AgLi2LaP2 in P-3m1, trigonal, -3% uniaxial strain along [0001]; DFT-PBEsol; calculated band-gap energy: 0.3 eV
Zn5Cu3 in P4/mmm, tetragonal; TM; density of electronic states g(E) within roughly 0.2 eV on either side of the Fermi level: 0.228 states/eV per atom
B3 aluminium phosphide, +0.5% biaxial strain in the (110) plane; r2SCANh; calculated minimum direct band gap: 4.393 eV; elastic strain energy: 0.562 meV/atom; mean biaxial stress (tension positive): 0.962 GPa; vs experiment: unstrained AlP (cubic, F-43m): smallest direct gap 3.6 eV (4.2 K, at Γ point)
Cs2HgGeS4 in C2, monoclinic; DFT-r2SCAN (remark: doubtful: two programs disagree under PBEsol); c lattice constant: 7.267 Å
LiGaSSe in I212121, -1% biaxial strain in the (010) plane; DFT-r2SCAN; cell volume per atom: 21 A^3/atom
TaPt2 in Cmcm; DFT-r2SCAN; formation energy: -0.8 eV per atom
Sc4BiSb3 in Cmmm, orthorhombic; DFT-PBEsol (remark: without LO-TO splitting); highest Γ-point phonon frequency: 239 1/cm
GaAl5N5P in R3, rhombohedral; SG4; hole effective mass (harmonic mean over directions): 0.740 m0
CdZn3STe3 in R3m, rhombohedral; PBEsol+U+SOC; min. optical phonon freq. at Γ (imag. as negative): 46.41 1/cm
CdPbAs2 in P-4m2, tetragonal; DFT-HSE06 (remark: doubtful: it includes the strain energy of another functional's geometry); formation energy: 0.0 eV per atom
Sr2Li2MgO2Se2 in I4/mmm, tetragonal; DFT-r2SCAN (remark: without LO-TO splitting); highest Γ-point phonon frequency: 528 1/cm
NaAlS2 in I-4m2, tetragonal; rMGGAC; calculated band-gap energy: 3.6 eV
hafnon (hafnium orthosilicate); r2SCAN+D3(BJ); static dielectric constant κ: 11; vs experiment: static permittivity 9.71 (powder, LCR meter at 1 MHz)
SrRu2Ga3 in P6/mmm, hexagonal; DFT-HSE06 (remark: without LO-TO splitting); highest Γ-point phonon frequency: 249 1/cm
Zn2Ni3As in R-3m, rhombohedral; SCAN (remark: doubtful: the average over energy may be far from the value at the Fermi level itself, and can even change the other way); density of electronic states g(E) within roughly 0.2 eV on either side of the Fermi level: 0.540 states/eV per atom
ScZrMn4 in F-43m, cubic; DFT-HSE06 (remark: doubtful); Hill shear modulus: 43.49 GPa; VRH Young's modulus: 108.4 GPa; elastic constant C11: 125.1 GPa; elastic constant C12: 44.00 GPa; elastic constant C44: 45.59 GPa; Poisson's ratio ν_H in the Hill approximation: 0.246